Simulation summary

formula	symmetry	system	experimental value	method	remark	result
NiCoIr10Mg4B4	P4/m	-	-	LDA	doubtful: it includes the strain energy of another functional's geometry	E_f -0.37 eV per atom
Si2CN4	Aea2	neutral N-on-C antisite, 28-atom cell	-	HSE06@PBE	-	calculated energy gap between occupied and unoccupied states 2.362 eV; total spin moment per cell 1 Bohr magnetons; max. atomic spin moment ms 0.155 Bohr magnetons
Pt2ThSi2(100) surface	P4/nmm	4.3 Å thin film	-	r2SCAN	-	N(E) within ~0.2 eV of EF 0.705 states/eV per atom
CaLi2SiO4(100) surface	I-42m	7.6 Å thin film	-	LDA	doubtful: it includes the strain energy of another functional's geometry	surface energy 1.45 J m⁻²
La2AlGaO6	R-3	-	-	SevenNet-l3i5 (machine-learned potential)	-	VRH shear modulus G 79.24 GPa; VRH Young's modulus 206.4 GPa; frequency of the highest optical mode at Γ in the computed cell 699.2 cm-1; mixing energy relative to LaAlO3 and LaGaO3 in the R-3c structure 5.234 meV per atom
SbI3	P-31m	neutral vacancy on the iodine sublattice (V_I), 24-atom simulation cell, I-rich chemical potentials	-	SevenNet-0+D3(BJ) (machine-learned potential)	-	ΔEf 1.42 eV
TaRe	Cmmm	neutral Re-on-Ta antisite, 32-atom cell, Re-rich	-	PBE	doubtful: it includes the strain energy of another functional's geometry	ΔEf 0.12 eV
GaAl3O6	R3	neutral Al vacancy (site 3 of 3), 40-atom cell	GaAl3O6 (alloy, R-3c): band gap 7.88 eV (film, XPS energy-loss onset)	PBE+D4	-	calculated widest DOS gap near the Fermi level EF 4.462 eV; calculated energy gap between occupied and unoccupied states 0.000 eV
rock-salt ScP	Fm-3m	neutral Sc vacancy, 32-atom cell	-	r2SCAN	-	N(E) within ~0.4 eV of EF 0.221 states/eV per atom
VTa2CN2(010) surface	Amm2	13.4 Å thin film	-	LDA	-	average distance from each atom to its closest neighbor 1.957 angstrom; film thickness (nucleus to nucleus) 12.10 angstrom; closest atom–atom distance 1.828 angstrom
ReMoW2Se8	Pmm2	phosphorus incorporated on the selenium sublattice (P_Se) (site 1 of 4), substitution level 1/16	-	rev-vdW-DF2	doubtful: the cells may differ in a second way, such as a distortion that only some of them made, so their differences needn't come from the stated change	substitution energy E_sub 0.66 eV
α-TiO(100) surface	-	5.3 Å thin film	-	r2SCAN	-	N(E) within ~0.2 eV of EF 0.570 states/eV per atom
CuH2(100) surface	P42/mnm	8.3 Å thin film	-	LDA	-	E_vac − EF 5.50 eV
Bi2Se3(001) surface	Pnma	11.4 Å thin film	-	PBE	-	ionisation energy 5.65 eV
D022 VPt3	I4/mmm	(100) surface, 3.8 Å film	-	r2SCAN	doubtful: it includes the strain energy of another functional's geometry	surface energy 2.29 J m⁻²
BiSbSeTe2	C2/m	freestanding sheet, 1L	-	PBE+D3(BJ)	-	CBM effective mass 0.10 m_0
ordered Sc0.5In0.5N(001) surface	I41/amd	4.5 Å thin film	-	MACE-MPA-0+D3(BJ) (machine-learned potential)	-	surface energy 1.40 J m⁻²
B8 AlAs(11-20) surface	-	5.6 Å thin film	-	PET-OMat-S (machine-learned potential)	-	surface energy 0.61 J m⁻²
Ni4MoV	C2/m	-	-	PBE	-	unit cell dimension a 8.473 angstrom; lattice parameter b 2.588 angstrom; c-axis lattice parameter 7.210 angstrom; crystal density 8.857 g/cc; average distance from each atom to its closest neighbor 2.529 angstrom; interaxial angle β in the conventional cell 115.1 °
Ge2Si	C2/c	-	-	r2SCAN	-	E_f 0.01 eV per atom
HfTiN	Cmmm	-	-	MACE-MPA-0 (machine-learned potential)	without LO-TO splitting	maximum zone-center phonon frequency (no LO-TO splitting) 568 cm-1
ordered In0.4Al0.6As0.8Sb0.2	R3m	neutral vacancy on the arsenic sublattice (V_As) (site 3 of 4), pure-element reservoirs, 30-atom supercell	-	PBE	doubtful: it includes the strain energy of another functional's geometry	ΔEf 2.18 eV
InAlN2	-	(010) film, about 12 Å thick (on the ordered crystal's own axes)	-	HSE06@PBE	-	ionisation energy 6.02 eV
Cu4BiAs3S4	Pm	-	-	r2SCAN	-	N(E) within ~0.4 eV of EF 0.096 states/eV per atom
BiCdO2Cl	P21/m	freestanding sheet, layer count 2	-	PBE+D3(BJ)	-	calculated band gap 3.03 eV
ordered Sn0.5Si0.5O2	P-421m	-	-	HSE06@PBE	-	calculated direct band gap 4.184 eV
NiPtGeSi(010) surface	Pmc21	18.0 Å thin film	-	LDA	-	N(E) within ~0.2 eV of EF 0.410 states/eV per atom
Al2CTe(11-20) surface	R3m	7.2 Å thin film	-	PET-OMat-S (machine-learned potential)	-	surface energy 0.42 J m⁻²
AlGa2NAs2	Imm2	zinc incorporated on the gallium sublattice (Zn_Ga) (next to 4 As), substitution level 1/10	-	PBE	doubtful: it includes the strain energy of another functional's geometry	substitution energy E_sub 0.70 eV
In3GaSe2S2	P3m1	I substituting for S (site 1 of 2), 12.5% I	-	PBEsol0	doubtful	total spin moment per cell 0.000 Bohr magnetons; max. atomic spin moment ms 0.000 Bohr magnetons
Hf5ZrC6	C2/m	-	-	PET-MAD-S 1.6 (machine-learned potential)	-	E_f -1.11 eV per atom
rock-salt ZnO	Fm-3m	(110) surface, 12.1 Å film	ZnO (P63mc): electron affinity 4.2 eV	r2SCAN	-	electron affinity χ 4.76 eV